PdMoP2 in P6_3/mmc, Va_Pd⁰, 32-site supercell, all Δμ = 0 relative to the elemental phases; r²SCAN; formation energy: 1.12 eV
SrAgBi in F-43m; PET-MAD-S 1.6 (machine-learned potential); volume: 30.5 Å³ per atom [experiment: SrAgBi (P63/mmc): volume = 29.10 Å³/atom (diffraction)]
La2Zn2SiGe in C2/m; GGA-PBEsol; formation energy: -0.69 eV per atom
PdAg in P-6m2, Ag_Pd⁰, cell size N_atoms = 36; HSE; density of states within about 0.4 eV of the Fermi level: 0.321 states/eV per atom
Sc2S2BrI, Va_Sc⁰ (next to 2 I and 4 S) in a sheet, cell size N_atoms = 36; HISS (remark: doubtful); ionization potential: 7.26 eV
Ti4ZnN2 in Cmcm, C_i⁰, cell size N_atoms = 42; HSE; density of states within about 0.4 eV of the Fermi level: 0.309 states/eV per atom
MgY2Ag, slab model of the (110) surface, ca. 10 Å thick, outermost silver exchanged for cadmium; HSE; density of states within about 0.2 eV of the Fermi level: 0.669 states/eV per atom
Ir2InO6 in P-31m, N_i⁰, cell size N_atoms = 27; HSEsol; net spin moment of the cell: 6 μB; largest spin moment on one atom: 0.784 μB
CoPt2Ni3 in P-3m1, (10-10) surface plane, d_slab = 9.1 Å; r²SCAN; density of states within about 0.2 eV of the Fermi level: 0.915 states/eV per atom; spin polarisation near the Fermi level: -59.74 %; largest spin moment on one atom: 2.212 μB
Ba2AlSiP in P21/m, (010) surface, 13.0 Å film; HSE12; electron affinity: 2.33 eV
TiNiAl2 in P3m1, (11-20) surface plane, d_slab = 9.8 Å; r²SCAN; mean distance to the nearest neighbour: 2.478 Å; distance between the film's outermost nuclei: 8.806 Å; shortest distance between two atoms: 2.340 Å
Ti2NbAl3 in Cmmm, In substituting for Al (next to 4 Al, 2 Nb and 6 Ti), 1 in 18; GAM; density of states within about 0.4 eV of the Fermi level: 0.700 states/eV per atom
TiVO4 in P-1, N substituting for O (site 3 of 4), 1 in 24; GGA-PBEsol; net spin moment of the cell: 5 μB; largest spin moment on one atom: 0.656 μB
Hf4C3O in Cmmm; r²SCAN; lattice constant a: 6.551 Å; lattice constant b: 9.220 Å; lattice constant c: 3.261 Å
Y5NiPb3 in P6_3/mcm, Ag_Ni, 1 of 4 replaced; r²SCAN; substitution energy: 0.19 eV
2H-BaNiO3 in P6_3/mmc, Si_Ni, 1 of 6 replaced; HSE; lattice constant a: 5.650 Å; lattice constant c: 4.753 Å; mean distance from the doped site to its 6 nearest neighbours: 1.787 Å; change in volume per atom: -0.300 %
Pb4CdSTe4 in R-3m, (11-20) surface, 4.4 Å film; HSE; mean distance to the nearest neighbour: 2.879 Å; distance between the film's outermost nuclei: 2.637 Å; shortest distance between two atoms: 2.693 Å
CsCl-type NpTe, Br_Te, 1 of 16 replaced; r²SCAN; density of states within about 0.4 eV of the Fermi level: 0.864 states/eV per atom; spin polarisation near the Fermi level: 76.45 %; net spin moment of the cell: 78.98 μB; largest spin moment on one atom: 4.435 μB
TaWCr2 in Fm-3m, (110) surface plane, d_slab = 6.4 Å; HSE03+SOC (remark: doubtful: it includes the strain energy of another functional's geometry); surface energy: 3.57 J/m²
YBr3 in R-3, sheet, 3 layers; HSE06+D3(BJ); calculated band gap: 5.15 eV
Au14AgAl in P4/mmm; GGA-PBEsol; density of states within about 0.4 eV of the Fermi level: 0.301 states/eV per atom
V3Cr4 in R-3, Mn substituting for Cr (next to 8 Cr), 1 in 16; r2SCAN+rVV10; density of states within about 0.4 eV of the Fermi level: 0.782 states/eV per atom
Sc2Ge2Se5 in Cm, (010) surface plane, d_slab = 8.2 Å; LDA; electron affinity: 3.95 eV
TaNbCrRu in P4mm; HSE; density of states within about 0.2 eV of the Fermi level: 0.230 states/eV per atom; mean Fermi velocity: 5.574 10⁵ m/s